Calculations on Mn<sub>5</sub>Co<sub>4</sub>Pt (P4/mmm) with revTPSS yield a net spin moment of 2.11 μ_B/atom.

Calculations on cristobalite-type BPO4 (I-4) with DFT-r2SCAN yield a volume of 10.5 Å³ per atom. Measurements on it find a volume of 10.38 Å³/atom (diffraction).

With DFT-PBE, we obtain for AuSbS2 (C2/m) (at 0.5 GPa) a calculated band gap E<sub>g</sub> of 0.00 eV.

With AM05, we obtain for cubic strontium fluoride (Fm-3m) (+1.2% biaxial strain in the (110) plane) a strain energy E<sub>s</sub> of 1.652 meV per atom and an average in-plane stress (tensile positive) of 1.369 GPa.

Calculations on TiNbSi2 (Immm) (-0.5% biaxial strain in the (001) plane) with DFT-PBEsol yield a DOS near E<sub>F</sub> (about ±0.2 eV) of 0.490 states/eV per atom, a ⟨v<sub>F</sub>⟩ of 5.413 10⁵ m/s, a strain energy E<sub>s</sub> of 0.438 meV per atom and an average in-plane stress (tensile positive) of -0.841 GPa.

With GW (G0W0 from LDA), we obtain for rocksalt barium sulfide (Fm-3m) (+2% uniaxial strain along [110], other dimensions held) a calculated band gap E<sub>g</sub> of 3.51 eV. In the lab, unstrained BaS (Fm-3m) shows a band gap of 3.81 eV (an indirect gap, at an unstated temperature).

With vdW-DF-cx, we obtain for Mo<sub>2</sub>S<sub>3</sub>Se (P3m1) (-2% uniaxial strain along [0001]) a calculated band gap E<sub>g</sub> of 0.63 eV. Experimentally, Mo2S3Se (alloy, P63/mmc) has an optical gap of 1.79 eV (1 layer, photoluminescence).

Calculations on a two-dimensional crystal of Ga<sub>3</sub>As<sub>2</sub>N with HSE03 yield a calculated E<sub>g</sub>^dir of 1.042 eV.

With DFT-r2SCAN, we obtain for NiAl<sub>2</sub> (Immm) a volume of 13.1 Å³ per atom.

Calculations on B1 zirconium carbide with DFT (LDA) yield a volume of 12.4 Å³ per atom. In experiments on ZrC (Fm-3m), the volume is 12.98 Å³/atom (298 K, diffraction).

Calculations on CaSrNb<sub>2</sub>O<sub>6</sub> (P4/mmm) with SevenNet-0 (machine-learned potential) yield a polycrystalline shear modulus in the Voigt-Reuss-Hill approximation of 62.39 GPa, an E<sub>VRH</sub> of 167.6 GPa, an elastic constant C<sub>11</sub> of 331.6 GPa, an elastic constant C<sub>12</sub> of 101.3 GPa, an elastic constant C<sub>13</sub> of 101.3 GPa and an elastic constant C<sub>33</sub> of 336.1 GPa.

With HSE06@PBE, we obtain for GeF2 (Pnma) (+1.5% uniaxial strain along [010]) a calculated E<sub>g</sub>^dir of 5.609 eV.

Calculations on ZrHfO<sub>4</sub> (Cmmm) with DFT-PBEsol yield a volume of 12.5 Å³ per atom.

Calculations on Mn<sub>2</sub>Os<sub>5</sub>Si<sub>4</sub> (Pbam) with DFT-PBE yield a lattice parameter a of 8.272 Å, a unit cell dimension b of 9.933 Å and a c-axis lattice parameter of 3.731 Å.

With DFT-r2SCAN, we obtain for MgO (magnesium oxide) a volume of 9.3 Å³ per atom. Measurements on it find a volume of 9.35 Å³/atom (300 K, diffraction).

With MACE-MPA-0 (machine-learned potential), we obtain for KCl (potassium chloride) (-3.6% biaxial strain in the (001) plane) a volume of 31.0 Å³ per atom. Measurements on unstrained KCl (Fm-3m) find a volume of 31.15 Å³/atom (diffraction).

Calculations on Ni<sub>2</sub>CuSn (F-43m) (at 8 GPa) with SCAN yield a DOS near E<sub>F</sub> (about ±0.2 eV) of 0.501 states/eV per atom and a ⟨v<sub>F</sub>⟩ of 6.734 10⁵ m/s.

Calculations on Co<sub>3</sub>Ni<sub>4</sub>Cu<sub>3</sub> (P3m1) (-2% biaxial strain in the (0001) plane) with DFT-r2SCAN yield an ε<sub>⊥</sub> (normal to the (0001) plane) of 1.162 %.

With SCAN, we obtain for Al2LuO6Y (P-3m1) (+1.2% strain applied along the [0001] axis) an average electron effective mass of 0.39 m₀.

Calculations on NiO2 (P63/mmc) with PBE+D3(BJ) yield a calculated band gap E<sub>g</sub> of 0.91 eV.

Calculations on orthorhombic LaInO3 (Pnma) (+1.5% uniaxial strain along [010]) with DFT-PBE yield a distance from oxygen to the furthest atom in its first coordination sphere of 2.494 Å and a mean transverse normal strain of -0.452 %.

Calculations on B1 gallium phosphide with DFT-PBE yield a DOS near E<sub>F</sub> (about ±0.2 eV) of 0.554 states/eV per atom, a ⟨v<sub>F</sub>⟩ of 8.047 10⁵ m/s, a polycrystalline shear modulus in the Voigt-Reuss-Hill approximation of 31.12 GPa, an E<sub>VRH</sub> of 83.50 GPa, an E − E<sub>ZB</sub> of 409.7 meV per atom and a Poisson's ratio (Voigt–Reuss–Hill average) of 0.342. When GaP (F-43m) is measured, the shear modulus is 56 GPa (polycrystal, 298 K), the Young's modulus is 140 GPa and the Poisson's ratio is 0.31 (single crystal).

Calculations on ScInTe<sub>2</sub>Se (P2/m) with optB88-vdW yield a DOS near E<sub>F</sub> (about ±0.2 eV) of 0.489 states/eV per atom.

With PET-OMAD-S (machine-learned potential), we obtain for Li<sub>2</sub>CdSiO<sub>4</sub> (C2/m) (+2.4% biaxial strain in the (001) plane) a volume of 10.0 Å³ per atom. As measured, unstrained Li2CdSiO4 (Pnma) has a volume of 11.11 Å³/atom (diffraction).

With DFT-PBEsol, we obtain for MnFeCr<sub>4</sub>S<sub>8</sub> (F-43m) (remark: not the ground state) a lattice parameter a of 9.889 Å, a calculated density of 3.951 g/cm3, a mean nearest-neighbor separation of 2.322 Å, a d<sub>min</sub>(Mn–first shell) of 2.317 Å and a distance from manganese to the furthest atom in its first coordination sphere of 2.317 Å.

With DFT (LDA), we obtain for Ge<sub>8</sub>Si<sub>7</sub>C (Cm) (-2.4% uniaxial strain along [001], other dimensions held) a DOS near E<sub>F</sub> (about ±0.4 eV) of 0.083 states/eV per atom, a strain energy E<sub>s</sub> of 6.100 meV per atom and a stress along the uniaxial loading direction (positive for tension) of -4.142 GPa.

With PET-OMAD-S (machine-learned potential), we obtain for Ga<sub>4</sub>PAs<sub>2</sub>Sb (R3m) a bulk elastic modulus of 62 GPa.

With DFT-r2SCAN, we obtain for ZnSnO<sub>3</sub> (zinc metastannate) (C2/m) (remark: doubtful: it includes the strain energy of another functional's geometry) an E<sub>form</sub> of -1.76 eV/atom.

Calculations on Al<sub>3</sub>Ni<sub>2</sub> (R-3m) (+2% uniaxial strain along [0001]) with PET-OMat-S (machine-learned potential) yield a volume of 13.7 Å³ per atom.

With DFT (LDA), we obtain for InGa3S4 (P3m1) (on the lattice of InGa3Se4) a calculated E<sub>g</sub>^dir of 0.583 eV.

Calculations on ScInGaAlS6 (R3) (-1.5% biaxial strain in the (11-20) plane) with PBE0 yield a calculated band gap E<sub>g</sub> of 3.22 eV.

With DFT-r2SCAN, we obtain for Ti<sub>2</sub>ZrNbGe<sub>2</sub>Si<sub>6</sub> (C222) (+1.6% biaxial strain in the (010) plane, other dimensions held) (remark: doubtful) a strain energy E<sub>s</sub> of 7.498 meV per atom.